DFT results

TlCu2Te2 (No. 139) by the Boltzmann equation for a metal (r2SCAN, scaled by Ziman's formula, with PBEsol's spin-orbit correction) -> r2SCAN Ziman electron-phonon resistivity at 77 K, SOC-corrected where applicable 10.03 μΩ·cm
SrAg4Sb2 (R-3m) by rev-vdW-DF2 -> density 7.82 g/cm3, formation energy with respect to competing phases 27 meV per atom, N(EF) 0.16 per eV per atom
Ti3SiO (No. 63) by DFT (PBEsol) -> ρ(300 K) for 8 nm × 8 nm wire 39.9 μΩ·cm
Cu2MnTe3 (No. 43) by r2SCAN meta-GGA -> largest local moment 4.14 Bohr magnetons, μ0M 0.27 T, spin polarization ratio at the Fermi energy (absolute value) 14 %, energy change from FM to the most stable non-FM ordering 12 meV per magnetic atom
CdI2-type palladium ditelluride by r2SCAN+rVV10 -> modulus of elasticity in shear 27 GPa, Young's modulus E 70 GPa
Cs2Te3 (No. 36) by AMSET without the carriers' screening of phonons (r2SCAN's bands fitted to HSE06's, with spin-orbit coupling) -> n-type carrier mobility at 300 K computed with AMSET 46 cm²/Vs, n-type PF_max at 300 K calculated with AMSET 4.8 μW/(cm K²), S (AMSET, ne = 10¹⁹ cm⁻³, T = 300 K) -257 μV/K, peak n-type ZT at 300 K with an assumed lattice thermal conductivity 0.13, electron mobility μe at 300 K along the second-highest-mobility axis (AMSET) 43 cm²/Vs, inverse electron lifetime due to polar phonons in the impurity-free crystal at 300 K 93.8 per ps
Ni3Cu4 (No. 139) by r2SCAN meta-GGA (remark: the magnetic order is undecided) -> largest local moment 0.70 Bohr magnetons, μ0M 0.20 T, spin polarization ratio at the Fermi energy (absolute value) 35 %, energy change from FM to the most stable non-FM ordering 2 meV per magnetic atom
potassium metaarsenate (KAsO3) (No. 19) by r2SCAN meta-GGA -> V/N 17.6 A^3/atom [lab value: KAsO3 (P21/c): volume 17.39 Å³/atom (300 K, diffraction)]
Ti5Mo3 (No. 12), wavelength: 633, thickness: 10 by r2SCAN+rVV10 -> lowest plasma energy ħω_p over all polarisations 3.25 eV, intermediate principal plasma energy normalized to the largest 0.96, 633 nm reflectivity 58 %, plasmonic quality factor −ε1/ε2 at 633 nm 0.22, CIE 1976 lightness (L*) 78, a* value 2
idealized high-cristobalite gallium orthophosphate by DFT (PBEsol) -> density 2.42 g/cm3, formation energy with respect to competing phases 76 meV per atom [lab value: GaPO4 (trigonal (quartz form), P3121): density 3.54 g/cm³ (X-ray density)]
ScMnSi (P-62m) by r2SCAN+DMFT at 600 K with a fixed double counting, paramagnetic, from the conductivity under 0.5 eV -> DMFT plasma energy from the partial conductivity sum rule with a cutoff of 0.5 eV 3.20 eV
Zr3Zn3N (No. 227) by r2SCAN, for the best-conducting or the mean polarisation (remark: above a zero of ε1 at 0.20 eV that is too damped to count) -> lowest plasmon energy for the most conductive or the average polarisation 15.23 eV
YCu2Ge2 (I4/mmm) by r2SCAN meta-GGA -> V/N 16.7 A^3/atom
Sr2Nb5O9 (No. 123) by r2SCAN+rVV10, for the best-conducting or the mean polarisation -> photon energy at which the imaginary part of the interband dielectric function reaches 1 (highest-conductivity polarization or polarization average) 0.52 eV
calcio-olivine (C2S) by r2SCAN+U -> V/N 13.7 A^3/atom [lab value: volume 14.02 Å³/atom (diffraction)]
Y5MgIn3 (P63/mcm), (0001) surface by r2SCAN meta-GGA -> E_surf 1.12 J m-2